First-principles data

rhombohedral strontium subnitride (Sr₂N) (R-3m)
functional: PET-MAD-S 1.6 (machine-learned potential)
volume: 29.3 Å³ per atom

monoclinic MoSi₅C₆ (Cm)
functional: r2SCAN meta-GGA
density of states within about 0.4 eV of the Fermi level: 0.243 states/eV per atom

orthorhombic Ta₃CN₂ (010) (Amm2), 13.5 Å thick
functional: PET-MAD-S 1.6 (machine-learned potential)
surface energy: 3.50 J/m²

trigonal Hf₄Al₂CN (P-3m1), neutral C-on-N antisite (C_N), 32-atom supercell, referenced to the pure elements
functional: DFT (PBE)
formation energy: 1.23 eV

monoclinic ordered Sn₀.₅Ge₀.₅SSe (Pm), free-standing 2D crystal, 2 monolayers
functional: PBE0@PBE
computed smallest direct gap: 1.610 eV

trigonal cobalt iodide (CoI₂) (P-3m1), free-standing 2D crystal, 2 monolayers
functional: rev-vdW-DF2
work function: 4.79 eV

trigonal lanthanum lutetium oxide (LaLuO₃) (P-3m1)
functional: DFT (PBEsol)
computed widest gap near the Fermi level: 3.943 eV
computed gap between filled and empty levels: 3.943 eV
experimental value: LaLuO3 (Pnma): optical gap 5.6 eV (at an unstated temperature, on a single crystal)

Rb (P1), neutral Rb vacancy (site 2 of 8), 24-atom cell
functional: DFT (PBE)
mean outward shift of the defect site's first shell of neighbours: -0.148 Å
largest shift of a host atom: 0.517 Å

triclinic Si₁₀GeCSn₈ (P1)
functional: DFT-LDA
remark: doubtful: it includes the strain energy of another functional's geometry
formation energy: 0.21 eV per atom

tetragonal Al₃Sn (100) (I4/mmm), 6.4 Å thick
functional: DFT (PBEsol)
surface energy: 0.71 J/m²

Sr2CrO4Cl (Pbcm)
functional: HSE06 hybrid DFT
remark: doubtful
computed widest gap near the Fermi level: 2.373 eV

trigonal SnPtSSe₃ (P3m1), neutral S self-interstitial (Sᵢ), supercell of 24 atoms
functional: DFT (PBE)
density of states within about 0.4 eV of the Fermi level: 0.175 states/eV per atom